Simulation summary

PBE+D3(BJ) predicts that a tungsten dopant on a niobium site in hexagonal SbNbS4 (P-6m2, #187) (8.33% W) has a lattice constant a of 3.411 Å, a lattice constant c of 12.04 Å, a mean distance from the doped site to its 6 nearest neighbours of 2.443 Å and a change in volume per atom of -0.093 %.
MS2 gives orthorhombic ordered Sn0.5Ge0.5Se (Pmc2_1, #26) a calculated band gap of 0.72 eV.
GGA-PBE gives a neutral C interstitial in TiNbRu4Al2 (R-3m) (32-atom cell) (remark: doubtful) a density of states within about 0.4 eV of the Fermi level of 0.254 states/eV per atom.
GGA-PBEsol gives a nitrogen dopant on a germanium site in cubic Si4GeC3 (P-43m, #215) (1 in 4) a density of states within about 0.4 eV of the Fermi level of 0.052 states/eV per atom.
r2SCAN meta-GGA gives monoclinic ordered Sn0.125Ge0.125Si0.75O2 (C2/m, #12) (remark: doubtful: it includes the strain energy of another functional's geometry) an energy of mixing from GeSi3O8 and SnSi3O8 in the P2/m structure of 5.993 meV/atom.
rev-vdW-DF2 predicts that the (110) facet of tetragonal WGeSi (I4mm, #107) (9.2 Å film) has a work function of 4.67 eV.
GGA-PBEsol gives Ta substituting for Nb in YNbSi4 (C2) (1 in 5) (remark: doubtful: the average over energy may be far from the value at the Fermi level itself, and can even change the other way) a density of states within about 0.4 eV of the Fermi level of 0.278 states/eV per atom.
PET-MAD-S 1.6 (machine-learned potential) predicts that the (11-20) surface of InSc2N3 (P3m1) (6.9 Å film) has a surface energy of 1.63 J/m².
GGA-PBEsol gives a neutral oxygen monovacancy in 2H delafossite AuAlO2 (32-atom cell) a mean outward shift of the defect site's first shell of neighbours of -0.230 Å and a largest shift of a host atom of 0.938 Å.
DFT-LDA gives a two-dimensional (2D) nanosheet of trigonal HfSSe (P3m1, #156) (1 layer) an ionization potential of 5.88 eV.
r2SCAN meta-GGA gives fluorite-type ScH2 a lattice constant a of 4.771 Å, a density of 2.873 g/cm³, a mean distance to the nearest neighbour of 2.066 Å and a shortest distance between two atoms of 2.066 Å. Measurements on it find a = 4.783 Å (298 K, X-ray powder diffraction) and a density of 2.851 g/cm³ (CaF2 type, 298 K).
RPBE predicts that the (110) facet of L21 MnNi2Sb (6.3 Å film) has a work function of 4.11 eV.